Within DFT (r2SCAN), monoclinic InKS (No. 11) is found to have a V/N of 30.5 A^3/atom.
Within DFT (r2SCAN), tetragonal GeYZr (No. 129) is found to have a ρ_ph(300 K) in the ab plane of 45.67 uOhm cm, an e-ph resistivity at 300 K (I ∥ c) of 136.6 uOhm cm, an electron-phonon coupling strength λ of 0.412 and an electronic mean free path ℓ at 300 K of 3.844 nm.
Within evGW0@r2SCAN, AgAlSe2 (P3m1) (+0.75% uniaxial strain along [1-100]) is found to have a calculated VBM–CBM gap of 2.07 eV. Measurements on unstrained AgAlSe2 (I-42d) find a band gap of 2.55 eV.
monoclinic CdPSb (No. 5) (+0.5% [100] uniaxial strain) was studied in DFT (LDA), where its elastic strain energy equals 0.111 meV/atom and its uniaxial tensile stress (negative in compression) equals 0.280 GPa.
Within LAK, B19 PtV (No. 51) (+3% [001] uniaxial strain) is found to have a calculated VBM–CBM gap of 0.00 eV.
tetragonal ordered Sc0.25Ga0.5Al0.25N (No. 115) ((110) in-plane biaxial strain of -3%, no out-of-plane cell relaxation) was studied in MACE-MPA-0 (machine-learned potential), where its elastic strain energy equals 24.23 meV/atom and its average in-plane stress (tensile positive) equals -11.64 GPa.
Mn2GaGe (I4mm) was studied in DFT-PBEsol, where its magnetic moment equals 0.06 Bohr magnetons per atom.
Within optB88-vdW, cubic BInTa3 (No. 221) is found to have a V/N of 17.0 A^3/atom.
SnO2 (C2/m) was studied in HSEsol, where its calculated lowest direct bandgap equals 3.488 eV. As measured, SnO2 (rutile, P42/mnm) has a band gap of 3.5 eV.
Mn2RhGe (P4/mmm) was studied in PET-OMat-S (machine-learned potential), where its minimum optical phonon frequency ω_min at the Γ point (imaginary modes negative) equals 147.0 cm^-1.
BiSeO (I4/mmm) was studied in DFT-PBEsol (remark: doubtful: the gap is so narrow that the bands may be inverted), where its electron effective mass equals 0.25 m_0.
cubic CaO3SSr3 (No. 221) was studied in DFT-PBEsol, where its bulk modulus B equals 76 GPa.
Within EAM (force field), orthorhombic CoFe2 (No. 65) (remark: without LO-TO splitting) is found to have a highest-frequency Γ mode without LO–TO splitting of 316 cm^-1.
Within SCAN, trigonal K2Mg2O7Si2 (No. 162) (at p = 3 GPa) is found to have a calculated VBM–CBM gap of 6.28 eV.
Within hybrid DFT (HSE06), orthorhombic ordered PdGe0.5Si0.5 (No. 26) is found to have a formation enthalpy of -0.59 eV atom⁻¹.
Within MACE-MPA-0 (machine-learned potential), monoclinic Bi2KNbO6 (No. 12) is found to have a formation enthalpy of -1.98 eV atom⁻¹.
Within DFT (LDA), trigonal CrSe4Te2W2 (No. 156) (-1.2% [0001] uniaxial strain) (remark: not the ground state; doubtful) is found to have a calculated lowest direct bandgap of 0.669 eV.
β-HgS (F-43m) was studied in PET-OMat-S+D3(BJ) (machine-learned potential), where its V/N equals 25.9 A^3/atom. In the lab, HgS (F-43m) shows a volume of 25.05 Å³/atom (diffraction).
Within hybrid DFT (HSE06), tetragonal MgRhZr2 (No. 99) is found to have a V/N of 19.5 A^3/atom.
monoclinic Al2S3 (No. 12) (-2% (001) biaxial strain) was studied in r2SCAN+D3(BJ), where its V/N equals 21.6 A^3/atom.
Within DFT-PBEsol, rhombohedral ordered AlAs0.2Sb0.8 (No. 160) (at p = 3 GPa) is found to have a V/N of 26.6 A^3/atom.
orthorhombic AlBiInSb (No. 25) ((010) in-plane biaxial strain of -2.4%, no out-of-plane cell relaxation) was studied in DFT (r2SCAN), where its minimum optical phonon frequency ω_min at the Γ point (imaginary modes negative) equals 30.00 cm^-1.
monoclinic Hf2Te6Ti (No. 12) was studied in BEEF-vdW, where its density of electronic states g(E) within roughly 0.2 eV on either side of the Fermi level equals 0.334 states/eV per atom.
Within WC, cubic Li3N (No. 221) (+1% [001] uniaxial strain) is found to have a V/N of 14.9 A^3/atom. Measurements on unstrained Li3N (P6/mmm) find a volume of 11.36 Å³/atom (diffraction).
Within DFT-PBEsol, monoclinic Cd2Hg2Mg2S5Te (No. 5) (+1.5% [010] uniaxial strain) is found to have a minimum optical phonon frequency ω_min at the Γ point (imaginary modes negative) of 20.88 cm^-1.
tetragonal Au2BNiSc (No. 123) was studied in DFT-PBEsol, where its V/N equals 14.8 A^3/atom.
Within DFT-PBEsol, orthorhombic AlMo5RhRu (No. 25) is found to have a Hill shear modulus of 123.5 GPa, an isotropic Young's modulus in the Voigt–Reuss–Hill (VRH) scheme of 321.1 GPa, a Poisson's ratio (Voigt–Reuss–Hill average) of 0.300, a v_L (polycrystal) of 6.563 km s⁻¹, an aggregate shear-wave velocity V_S of 3.507 km s⁻¹ and a θ_D^el of 476.2 K.
cubic O3W (No. 221) (under +2.25% shear between [001] and [110]) was studied in CHGNet 0.3.0 (machine-learned potential), where its elastic strain energy equals 1.086 meV/atom and its stress in shear equals 1.062 GPa.
tetragonal NbRe2Zr (No. 123) was studied in DFT (LDA) (remark: without LO-TO splitting), where its highest-frequency Γ mode without LO–TO splitting equals 288 cm^-1.
orthorhombic AgLaOS (No. 67) was studied in DFT-PBEsol, where its θ_D^el equals 248.2 K.
cubic Co4RhTa (No. 216) was studied in PET-OMat-S (machine-learned potential), where its formation enthalpy equals -0.18 eV atom⁻¹.
Within r2SCAN0, trigonal AsGa6P2Sb3 (No. 156) is found to have a calculated lowest direct bandgap of 0.862 eV.